Experimentally, SnS2 (P-3m1) has an electronic permittivity of 7.6 (in the basal plane). revPBE+D3 gives 1T-SnS2 a clamped-ion dielectric permittivity ε(∞) of 8.63. r²SCAN+rVV10 gives α-GeSe (Pnma) a clamped-ion dielectric permittivity ε(∞) of 12.8. revPBE+D3 predicts that manganocolumbite (Nb2MnO6) (remark: D3 may have made this false) has a clamped-ion dielectric permittivity ε(∞) of 7.00. In experiments on NiO (Fm-3m), the electronic permittivity is 5.4. HSE predicts that NiO (Fm-3m) (on the r2SCAN+rVV10 structure) (remark: on the structure from r²SCAN+rVV10) has a clamped-ion dielectric permittivity ε(∞) of 5.12.